formula; space group; system; method; remark; result; experiment
LaRuPbSi; P21/m, No. 11; -; r²SCAN+SOC; -; density of states N(E) averaged over approximately E_F ± 0.2 eV 0.389 states/eV per atom; -
SrNbNO2; P4/mmm, No. 123; -; MN12-SX; -; calculated direct band gap 1.447 eV; SrNbNO2 (perovskite, I4/mcm): band gap = 1.8 eV (powder, UV-vis diffuse reflectance spectroscopy)
CdGd3O; R-3m, No. 166; -1% [0001] uniaxial strain; CHGNet 0.3.0 (machine-learned potential); -; volume 23.8 Å³ per atom; -
CaAuCd3; I4mm, No. 107; -; HSE12+SOC; -; calculated band-gap energy 0.00 eV; -
BaSr2SnO; P4/mmm, No. 123; -; MACE-MPA-0+D3(BJ) (machine-learned potential); -; lowest ω_opt(Γ) (< 0 if imaginary) 62.25 cm^-1; -
TaCrIrNi; Pmmm, No. 47; -; vdW-DF-C09; -; net spin moment 0.03 μ_B/atom; -
Ca5O4Se; C2/m; -; HSE06 hybrid DFT; -; calculated direct band gap 2.808 eV; -
ordered Ti0.5Zr0.5O2; C2/m, No. 12; +1.5% [001] uniaxial strain; r2SCAN meta-GGA; doubtful; effective mass of electrons 3.54 mₑ; -